Calculated properties

According to r2SCAN+rVV10, triclinic C18H14Br4N2O6 [P-1] has a V/N of 11 Å³/atom. As measured, it has a volume of 11.70 Å³/atom (293 K, diffraction).

According to DFT (r2SCAN), triclinic PtB (platinum boride) [P-1] has a V/N of 12 Å³/atom. In experiments on PtB (P63/mmc), the volume is 9.91 Å³/atom (diffraction).

According to DFT (r2SCAN), rhombohedral intermetallic Th3Pt4 [R-3] has a V/N of 23 Å³/atom.

At the DFT (r2SCAN) level, monoclinic K3AgS4C4N4 [P2_1/c] shows a V/N of 22 Å³/atom. Measurements on it find a volume of 21.78 Å³/atom (293 K, diffraction).